[r2SCAN+U] LiFeF4 [Pbcn]: formation energy = -2.83 eV/atom
[DFT-r2SCAN] ZrNb3 [Cmme, No. 67]: formation energy = 0.05 eV/atom
[r2SCAN+U] Mg6FeO8 [Fm-3m]: formation energy = -2.71 eV/atom
[r2SCAN+rVV10] BiGaO3 [Cm, No. 8]: formation energy = -1.74 eV/atom
[r2SCAN+U] Ni4MnO5 [I4/m]: formation energy = -1.37 eV/atom
[r2SCAN+U] KLi2MnF6 [P-3]: formation energy = -2.97 eV/atom
[DFT-r2SCAN] barium titanium sulfide [Cmc2_1, No. 36]: formation energy = -1.95 eV/atom
[DFT-r2SCAN] ZrCoGa5 [P4/mmm, No. 123]: formation energy = -0.41 eV/atom
[r2SCAN+rVV10] Na4WFe2As4 [I-42m, No. 121]: formation energy = -0.39 eV/atom
[r2SCAN+rVV10] Tl4(SeO3)(SeO4) [Cm]: formation energy = -0.93 eV/atom
[DFT-r2SCAN] RhPtAl2 [Fm-3m, No. 225]: formation energy = -1.05 eV/atom
[DFT-HSE06] Ba2AuH3 [P-3m1, No. 164]: formation energy = -0.54 eV/atom
[DFT-PBE] Rb3TaTe4 [P-42_1c, No. 114]: formation energy = -0.79 eV/atom
[DFT-r2SCAN] hexagonal zinc metatitanate: formation energy = -2.65 eV/atom; vs expt.: formation enthalpy -309.1 kcal/mol (298 K)
[DFT-PBE] KTO [Fd-3m, No. 227]: formation energy = -2.63 eV/atom; vs expt.: KTaO3 (perovskite, Pm-3m): formation enthalpy -1408 kJ/mol (powder, calorimetry)
[r2SCAN+U+rVV10] LiV2Cl5 [C222_1, No. 20]: formation energy = -1.67 eV/atom
[DFT-PBE] sodium selenide [P4/nmm, No. 129], spin-paired calculation: formation energy = -1.01 eV/atom; vs expt.: Na2Se (cubic, Fm-3m): formation enthalpy -343 kJ/mol (298 K)
[DFT-r2SCAN] CsMnNbSe4 [I-4]: formation energy = -1.08 eV/atom
[DFT-r2SCAN] VCr4Al2C3 [R-3m, No. 166], spin-paired calculation: formation energy = -0.14 eV/atom
[DFT-r2SCAN] SrAuSi [P6_3/mmc, No. 194]: formation energy = -0.70 eV/atom
[r2SCAN+rVV10] Cs2ReBr6 [Fm-3m, No. 225]: formation energy = -1.28 eV/atom
[DFT-PBE] KLuO2 [P63/mmc]: formation energy = -2.72 eV/atom
[r2SCAN+U] Yb6Ni3Al7O24 [R-3c, No. 167]: formation energy = -3.00 eV/atom
[DFT-r2SCAN] hexavanadium tridecaoxide [Cm, No. 8]: formation energy = -2.55 eV/atom; vs expt.: V6O13 (C2/m): formation enthalpy -2.424 eV/atom (298 K)